Calculated properties

optB88-vdW predicts that V<sub>Nb</sub><sup>×</sup> in WNbSi<sub>4</sub> (space group #65) (36-atom cell, chemical potentials of the pure elements) (remark: doubtful: it includes the strain energy of another functional's geometry) has a formation energy of 3.3 eV. GGA-PBEsol gives V<sub>N</sub><sup>×</sup> in MoTaN<sub>2</sub> (space group #164) (36-atom cell, chemical potentials of the pure elements) a formation energy of 2.9 eV. GGA-PBEsol predicts that a neutral Bi-on-Te antisite (next to 2 Bi and 1 Sb) in a sheet of BiSbTe3 (20-atom cell, from the pure elements) has a formation energy of 1.0 eV. GGA-PBE gives a neutral Cu interstitial in HfZrTi2O8 (space group P2) (36-atom cell, from the pure elements) a formation energy of 2.6 eV. rSCAN gives a neutral N interstitial in Sn3Ge3N8 (space group R-3m) (28-atom cell, from the pure elements) (remark: doubtful: it includes the strain energy of another functional's geometry) a formation energy of 3.8 eV. MS2 gives Cl<sub>P</sub><sup>×</sup> in Ba<sub>2</sub>PCl (space group #166) (28-atom cell, chemical potentials of the pure elements) (remark: doubtful: it includes the strain energy of another functional's geometry) a formation energy of -1.2 eV. LDA predicts that V<sub>Mg</sub><sup>×</sup> in SnMgSb<sub>2</sub> (space group #160) (28-atom cell, chemical potentials of the pure elements) (remark: doubtful: it includes the strain energy of another functional's geometry) has a formation energy of 1.8 eV. PET-OMat-S (machine-learned potential) predicts that a neutral C interstitial in IrO2 (space group P42/mnm) (24-atom cell, Ir-rich) has a formation energy of 3.8 eV. GFN1-xTB (tight binding) gives V<sub>Pd</sub><sup>×</sup> in face-centered cubic palladium (27-atom cell, chemical potentials of the pure elements) a formation energy of 0.9 eV. Measurements on Pd (Fm-3m) find a vacancy formation energy of 1.85 eV (by positron annihilation). GGA-PBEsol gives In<sub>i</sub><sup>×</sup> in Cu<sub>7</sub>InO<sub>4</sub> (space group #12) (36-atom cell, chemical potentials of the pure elements) a formation energy of 0.9 eV. r²SCAN gives V<sub>Te</sub><sup>×</sup> in t-tellurium (27-atom cell, chemical potentials of the pure elements) (remark: doubtful: it includes the strain energy of another functional's geometry) a formation energy of 0.4 eV. In experiments on Te (P3121), the vacancy formation energy is 0.8 eV (single crystal, approximate, from quenched-in acceptor concentration attributed to vacancies, quenching). GGA-PBEsol gives Sn<sub>Pb</sub><sup>×</sup> (site 1 of 2) in TiSnPb<sub>2</sub>O<sub>6</sub> (space group #160) (30-atom cell, chemical potentials of the pure elements) a formation energy of 0.3 eV. GGA-PBEsol predicts that a neutral Ag vacancy (2-fold site) in AgO (space group I41/a) (32-atom cell, Ag-rich) has a formation energy of 1.1 eV. PET-OMat-S (machine-learned potential) predicts that a neutral P-on-Te antisite in a sheet of FePTe3 (30-atom cell, from the pure elements) has a formation energy of -0.1 eV. r²SCAN gives a neutral C vacancy (site 3 of 4) in ZrTa2C3 (space group P-3m1) (36-atom cell, from the pure elements) a formation energy of 1.3 eV. GGA-PBEsol gives Vac<sub>V</sub><sup>×</sup> (site 3 of 3) in VTaN<sub>2</sub> (space group #143) (36-atom cell, chemical potentials of the pure elements) a formation energy of 4.2 eV. LDA predicts that C<sub>i</sub><sup>×</sup> in VTiC<sub>2</sub> (space group #166) (28-atom cell, chemical potentials of the pure elements) (remark: doubtful: it includes the strain energy of another functional's geometry) has a formation energy of 2.5 eV. MACE-MPA-0 (machine-learned potential) predicts that V<sub>O</sub><sup>×</sup> (site 1 of 3) in Nb<sub>3</sub>TaO<sub>8</sub> (space group #65) (24-atom cell, chemical potentials of the pure elements) has a formation energy of 5.3 eV. PET-OMat-S (machine-learned potential) predicts that Ga<sub>i</sub><sup>×</sup> in Ga<sub>2</sub>Y (space group #191) (in the yttrium-rich limit, using a cell of 24 atoms) has a formation energy of 2.0 eV. GGA-PBE gives V<sub>S</sub><sup>×</sup> (next to 3 Hf) in a sheet of ZrHf<sub>2</sub>S<sub>6</sub> (27-atom cell, chemical potentials of the pure elements) (remark: doubtful) a formation energy of 3.2 eV. r²SCAN gives a neutral N interstitial in wurtzite GaN (space group P63mc) (36-atom cell, N-rich) (remark: doubtful: it includes the strain energy of another functional's geometry) a formation energy of 4.9 eV. SevenNet-0 (machine-learned potential) gives V<sub>Sb</sub><sup>×</sup> in Al<sub>2</sub>AsSb (space group #160) (28-atom cell, chemical potentials of the pure elements) a formation energy of 2.0 eV. MACE-MPA-0+D3(BJ) (machine-learned potential) gives Cu<sub>i</sub><sup>×</sup> in Al<sub>2</sub>InSb<sub>3</sub> (space group #156) (24-atom cell, chemical potentials of the pure elements) a formation energy of 1.2 eV. GGA-PBEsol predicts that V<sub>C</sub><sup>×</sup> (next to 1 Hf and 5 Ta) in TaHfCN (space group #1) (24-atom cell, chemical potentials of the pure elements) has a formation energy of 1.7 eV. PET-OMAD-S (machine-learned potential) predicts that Ru<sub>i</sub><sup>×</sup> in filled skutterudite Ru<sub>4</sub>LaP<sub>12</sub> (34-atom cell, chemical potentials of the pure elements) has a formation energy of 1.3 eV. r²SCAN gives V<sub>W</sub><sup>×</sup> in MoWSi<sub>4</sub> (space group #11) (24-atom cell, chemical potentials of the pure elements) a formation energy of 3.5 eV. PBE+D3(BJ) gives V<sub>S</sub><sup>×</sup> (next to 3 Mo) in MoWS<sub>4</sub> (space group #187) (in-plane strain: +2.25% biaxial, plane: (0001), cell size: 24 atoms, μ<sub>i</sub> = μ<sub>i</sub>(pure element)) a formation energy of 3.6 eV. PET-OMat-S (machine-learned potential) gives Mg<sub>Au</sub><sup>×</sup> in AgAuMg<sub>6</sub> (space group #123) (32-atom cell, chemical potentials of the pure elements) a formation energy of 1.7 eV. GGA-PBE predicts that a neutral Au vacancy (next to 9 Au and 3 Sn) in Au5Sn (space group R32) (24-atom cell, Au-rich) (remark: doubtful: it includes the strain energy of another functional's geometry) has a formation energy of 0.5 eV. PET-OMat-S (machine-learned potential) gives V<sub>Zn</sub><sup>×</sup> (site 3 of 3) in Zn<sub>3</sub>Mg<sub>2</sub>S<sub>4</sub>Se (space group #160) (40-atom cell, chemical potentials of the pure elements) a formation energy of 3.7 eV. SevenNet-l3i5 (machine-learned potential) predicts that V<sub>Ti</sub><sup>×</sup> in TiZrN<sub>2</sub> (space group #123) (32-atom cell, chemical potentials of the pure elements) has a formation energy of 2.8 eV. WC predicts that O<sub>i</sub><sup>×</sup> in Rh<sub>2</sub>Ca (space group #227) (in the calcium-rich limit, using a cell of 24 atoms) (remark: doubtful: it includes the strain energy of another functional's geometry) has a formation energy of -1.6 eV.